crystal	space group	system	method	result	observed
CaMnSSe	Cm, No. 8	-1.6% [100] uniaxial strain	PET-OMat-S (machine-learned potential)	mean atomic volume 21.6 A^3/atom	-
InF3	P-3m1	-	RPBE	mean atomic volume 13.8 A^3/atom	InF3 (R-3c): volume = 15.19 Å³/atom (diffraction)
B2 AuCd	Pm-3m, No. 221	-	GGA-PBEsol	lattice parameter a 3.320 angstrom; D_calc 14.04 g/cm3; mean nearest-neighbour (NN) spacing 2.875 angstrom; min. Cd–1NN distance 2.875 angstrom; maximum distance from Cd to its first-shell neighbors 2.875 angstrom	a = 3.34 Å (CsCl type); AuCd (trigonal, P31m): density = 14.02 g/cm³ (298 K, X-ray density, X-ray diffraction)
ScGa2In3N6	Cm	-	GGA-PBEsol	lowest optical phonon frequency at Γ (imaginary shown as negative) 87.43 cm-1	-